Computed values

MgLa3Al (Cmcm) by DFT (r2SCAN) -> energy of formation -0.2 eV/atom
Hf2 Rh1 (Fd3̄m) by r²SCAN+SOC (remark: doubtful: it includes the strain energy of another functional's geometry) -> energy of formation -0.6 eV/atom; vs experimental value: formation enthalpy -201 kJ/mol (give or take 0.016)
Nb1 O14 Sb3 Sr4 (Cm) by DFT (LDA) (remark: doubtful: it includes the strain energy of another functional's geometry) -> energy of formation -2.6 eV/atom
B3 W2 (Imm2) by MS-PBEl (remark: doubtful: it includes the strain energy of another functional's geometry) -> energy of formation -0.2 eV/atom